Calculated properties

Task: estimate the r²SCAN+D3 result for Th3P4-type La$_{3}$S$_{4}$.
Answer: isotropic shear modulus 31.4 GPa, isotropic Young's modulus 83.7 GPa, isotropic Poisson's ratio 0.332, elastic constant C11 124 GPa, elastic constant C12 62.9 GPa and elastic constant C13 62.9 GPa

In experiments on Ca (Fm-3m), the shear modulus is 7.85 GPa (0 K), the Young's modulus is 19.61 GPa (298 K), the Poisson's ratio is 0.31 (fcc, polycrystal), the C11 is 28 GPa and the C12 is 16 GPa (single crystal).
Q: What does LDA give for fcc Ca (Fm$\bar{3}$m)?
A: The isotropic shear modulus is 7.00 GPa, the isotropic Young's modulus is 18.7 GPa, the isotropic Poisson's ratio is 0.338, the elastic constant C11 is 23.7 GPa, the elastic constant C12 is 17.1 GPa and the elastic constant C13 is 17.1 GPa.

Measurements on ErPdSb (F-43m) find a Young's modulus of 123 GPa (half-Heusler, polycrystal, PEM).
Task: estimate the revPBE+D3 result for half-Heusler ErPdSb.
Answer: isotropic shear modulus 51.2 GPa, isotropic Young's modulus 132 GPa, isotropic Poisson's ratio 0.287, elastic constant C11 165 GPa, elastic constant C12 72.5 GPa and elastic constant C13 72.5 GPa

Task: estimate the PBEsol result for CInZr$_{2}$ MAX phase (P6$_{3}$/mmc).
Answer: isotropic shear modulus 88.6 GPa, isotropic Young's modulus 216 GPa, isotropic Poisson's ratio 0.221, elastic constant C11 267 GPa, elastic constant C12 68.1 GPa and elastic constant C13 65.3 GPa

When Ti (P63/mmc) is measured, the shear modulus is 44 GPa, the Young's modulus is 116 GPa (hcp, 293 K), the Poisson's ratio is 0.32 (α hcp), the C11 is 162 GPa (hcp alpha, single crystal, ultrasonic), the C12 is 90 GPa (single crystal) and the C13 is 69 GPa (hcp, single crystal, 298 K).
Q: What does optB88-vdW give for hcp Ti?
A: The isotropic shear modulus is 45.3 GPa, the isotropic Young's modulus is 120 GPa, the isotropic Poisson's ratio is 0.326, the elastic constant C11 is 179 GPa, the elastic constant C12 is 83.1 GPa and the elastic constant C13 is 81.7 GPa.

Task: estimate the optB86b-vdW result for rock-salt BaSe (Fm$\bar{3}$m).
Answer: isotropic shear modulus 22.6 GPa, isotropic Young's modulus 56.9 GPa, isotropic Poisson's ratio 0.261, elastic constant C11 93.9 GPa, elastic constant C12 12.6 GPa and elastic constant C13 12.6 GPa

In the lab, CdF2 (Fm-3m) shows a shear modulus of 33 GPa, a Poisson's ratio of 0.36 (fluorite, 295 K, Hill average of single-crystal constants, ultrasonic pulse), a C11 of 184 GPa (cubic) and a C12 of 66.7 GPa.
Task: estimate the HSE06+D3 result for fluorite CdF$_{2}$ (Fm$\bar{3}$m).
Answer: isotropic shear modulus 33.5 GPa, isotropic Young's modulus 91.2 GPa, isotropic Poisson's ratio 0.362, elastic constant C11 189 GPa, elastic constant C12 70.8 GPa and elastic constant C13 70.8 GPa

When Ge (Fd-3m) is measured, the shear modulus is 54.5 GPa (isotropic aggregate from single-crystal elastic data), the Young's modulus is 128 GPa, the Poisson's ratio is 0.278 (cubic), the C11 is 129 GPa (diamond) and the C12 is 48 GPa (cubic, single crystal, 298 K).
Task: estimate the PBE0 result for Ge.
Answer: isotropic shear modulus 56.9 GPa, isotropic Young's modulus 136 GPa, isotropic Poisson's ratio 0.195, elastic constant C11 130 GPa, elastic constant C12 46.4 GPa and elastic constant C13 46.4 GPa

As measured, Cs2AgBiBr6 (Fm-3m) has a Young's modulus of 22.6 GPa, a C11 of 40.2 GPa (single crystal, 293 K, Brillouin light scattering) and a C12 of 19.4 GPa (single crystal, 293 K, Brillouin light scattering).
Q: What does r²SCAN0 give for Cs2AgBiBr6 (Fm-3m)?
A: The isotropic shear modulus is 9.52 GPa, the isotropic Young's modulus is 25.3 GPa, the isotropic Poisson's ratio is 0.327, the elastic constant C11 is 41.2 GPa, the elastic constant C12 is 16.0 GPa and the elastic constant C13 is 16.0 GPa.

Task: estimate the revTPSS result for alpha-As$_{2}$Te$_{3}$.
Answer: isotropic shear modulus 18.9 GPa, isotropic Young's modulus 44.9 GPa, isotropic Poisson's ratio 0.185, elastic constant C11 38.2 GPa, elastic constant C12 5.7 GPa and elastic constant C13 6.8 GPa

Experimentally, FK (Fm-3m) has a shear modulus of 16.7 GPa (rock salt, 295 K, Hill average of single-crystal constants, ultrasonic pulse), a Young's modulus of 41 GPa, a Poisson's ratio of 0.283 (rock salt, 300 K, Hill average of single-crystal constants, ultrasonic pulse), a C11 of 65.6 GPa (single crystal, 300 K) and a C12 of 14.9 GPa (rock salt, single crystal).
Task: estimate the rev-vdW-DF2 result for rock-salt FK.
Answer: isotropic shear modulus 18.4 GPa, isotropic Young's modulus 46.6 GPa, isotropic Poisson's ratio 0.265, elastic constant C11 73.6 GPa, elastic constant C12 12.7 GPa and elastic constant C13 12.7 GPa

Experimentally, Al2MnO4 (Fd-3m) has a shear modulus of 88.7 GPa (single crystal, Brillouin scattering), a C11 of 271.3 GPa (single crystal, Brillouin scattering) and a C12 of 164.8 GPa (single crystal, Brillouin scattering).
Task: estimate the BEEF-vdW result for Al$_{2}$MnO$_{4}$ spinel (Fd$\bar{3}$m).
Answer: isotropic shear modulus 76.2 GPa, isotropic Young's modulus 200 GPa, isotropic Poisson's ratio 0.311, elastic constant C11 247 GPa, elastic constant C12 141 GPa and elastic constant C13 141 GPa

Measurements on Se2Ti (P-3m1) find a C11 of 120 GPa (trigonal, single crystal, inelastic neutron scattering) and a C12 of 42 GPa (trigonal, single crystal, inelastic neutron scattering).
Task: estimate the vdW-DF3-opt2 result for 1T-Se$_{2}$Ti.
Answer: isotropic shear modulus 27.5 GPa, isotropic Young's modulus 67.5 GPa, isotropic Poisson's ratio 0.225, elastic constant C11 115 GPa, elastic constant C12 26.1 GPa and elastic constant C13 17.8 GPa

Task: estimate the vdW-DF3-opt2 result for GdFeO3 (gadolinium orthoferrite) (Pnma).
Answer: isotropic shear modulus 72.0 GPa, isotropic Young's modulus 190 GPa, isotropic Poisson's ratio 0.319, elastic constant C11 264 GPa, elastic constant C12 144 GPa and elastic constant C13 135 GPa

Measurements on Al3B4O12Y (R32) find a C11 of 404.7 GPa (295 K, ultrasonic pulse-echo), a C12 of 211.4 GPa (295 K, ultrasonic pulse-echo) and a C13 of 97.5 GPa (295 K, ultrasonic pulse-echo).
Task: estimate the RPBE result for huntite-type Al$_{3}$B$_{4}$O$_{12}$Y.
Answer: isotropic shear modulus 81.4 GPa, isotropic Young's modulus 211 GPa, isotropic Poisson's ratio 0.297, elastic constant C11 363 GPa, elastic constant C12 177 GPa and elastic constant C13 77.9 GPa

Task: estimate the PBEsol result for ferroelectric NNaO$_{2}$.
Answer: isotropic shear modulus 11.6 GPa, isotropic Young's modulus 30.3 GPa, isotropic Poisson's ratio 0.306, elastic constant C11 30.7 GPa, elastic constant C12 19.1 GPa and elastic constant C13 11.2 GPa

As measured, Pb (Fm-3m) has a shear modulus of 5.4 GPa (approximate), a Young's modulus of 16 GPa, a Poisson's ratio of 0.44 (cast), a C11 of 49.7 GPa (fcc, 298 K) and a C12 of 42.31 GPa (fcc, single crystal, 296 K, adiabatic).
Q: What does vdW-DF-cx give for face-centered cubic Pb?
A: The isotropic shear modulus is 13.1 GPa, the isotropic Young's modulus is 35.9 GPa, the isotropic Poisson's ratio is 0.374, the elastic constant C11 is 55.9 GPa, the elastic constant C12 is 43.2 GPa and the elastic constant C13 is 43.2 GPa.

Measurements on F2Mn (P42/mnm) find a shear modulus of 30 GPa (single crystal, Voigt-Reuss-Hill average of measured single-crystal constants), a Poisson's ratio of 0.343 (rutile, 298 K, Hill average from single-crystal elastic constants, resonance), a C11 of 100.2 GPa (rutile, single crystal, resonance frequency), a C12 of 81.6 GPa (rutile, single crystal, ultrasonic light diffraction) and a C13 of 70.7 GPa (rutile, single crystal, 300 K, ultrasonic velocity).
Q: What does PBE0 give for rutile F$_{2}$Mn (P4$_{2}$/mnm)?
A: The isotropic shear modulus is 30.7 GPa, the isotropic Young's modulus is 82.8 GPa, the isotropic Poisson's ratio is 0.348, the elastic constant C11 is 105 GPa, the elastic constant C12 is 81.7 GPa and the elastic constant C13 is 73.0 GPa.

Q: What does LDA give for kagome Bi$_{5}$CsTi$_{3}$?
A: The isotropic shear modulus is 18.1 GPa, the isotropic Young's modulus is 46.0 GPa, the isotropic Poisson's ratio is 0.271, the elastic constant C11 is 97.9 GPa, the elastic constant C12 is 44.7 GPa and the elastic constant C13 is 16.4 GPa.

As measured, CdTe (F-43m) has a shear modulus of 14.2 GPa, a Young's modulus of 38.1 GPa (literature aggregate value), a Poisson's ratio of 0.41 (zincblende), a C11 of 53.3 GPa (cubic, single crystal, 300 K, ultrasonic or resonance frequency) and a C12 of 36.8 GPa (298 K).
Q: What does AM05 give for CdTe?
A: The isotropic shear modulus is 14.8 GPa, the isotropic Young's modulus is 39.3 GPa, the isotropic Poisson's ratio is 0.329, the elastic constant C11 is 50.6 GPa, the elastic constant C12 is 32.3 GPa and the elastic constant C13 is 32.3 GPa.

When InAs (F-43m) is measured, the shear modulus is 28 GPa, the Young's modulus is 74 GPa, the Poisson's ratio is 0.282 (isotropic average of measured elastic constants), the C11 is 83.3 GPa (cubic, 298 K) and the C12 is 45.3 GPa (cubic ZnS structure).
Q: What does LAK give for zinc-blende InAs (F-43m)?
A: The isotropic shear modulus is 29.0 GPa, the isotropic Young's modulus is 73.4 GPa, the isotropic Poisson's ratio is 0.265, the elastic constant C11 is 78.6 GPa, the elastic constant C12 is 38.8 GPa and the elastic constant C13 is 38.8 GPa.

In the lab, Re (P63/mmc) shows a shear modulus of 180 GPa (polycrystal), a Young's modulus of 460 GPa (hcp, 293 K, in tension), a Poisson's ratio of 0.26 (hexagonal, polycrystal, derived from measured elastic moduli), a C11 of 644.5 GPa (hexagonal, single crystal, 293 K, ultrasonic), a C12 of 273 GPa (single crystal) and a C13 of 195.9 GPa (hexagonal, single crystal, 293 K, ultrasonic).
Task: estimate the PBE+D3 result for hcp Re (P6$_{3}$/mmc).
Answer: isotropic shear modulus 185 GPa, isotropic Young's modulus 479 GPa, isotropic Poisson's ratio 0.292, elastic constant C11 648 GPa, elastic constant C12 283 GPa and elastic constant C13 223 GPa

Experimentally, MoN (P63mc) has a shear modulus of 190 GPa (ultrasonic sound velocities).
Q: What does r²SCAN+D4 give for δ-MoN (P63mc)?
A: The isotropic shear modulus is 209 GPa, the isotropic Young's modulus is 528 GPa, the isotropic Poisson's ratio is 0.259, the elastic constant C11 is 565 GPa, the elastic constant C12 is 251 GPa and the elastic constant C13 is 228 GPa.

When AsB (F-43m) is measured, the shear modulus is 128 GPa (zinc blende, single crystal, from measured elastic constants), the Young's modulus is 388 GPa (cubic, single crystal), the Poisson's ratio is 0.22 (cubic), the C11 is 285 GPa (zinc blende, single crystal, surface acoustic waves and picosecond ultrasonics) and the C12 is 79.5 GPa (cubic, single crystal, 298 K).
Q: What does r²SCAN0 give for cubic AsB?
A: The isotropic shear modulus is 146 GPa, the isotropic Young's modulus is 331 GPa, the isotropic Poisson's ratio is 0.134, the elastic constant C11 is 309 GPa, the elastic constant C12 is 71.7 GPa and the elastic constant C13 is 71.7 GPa.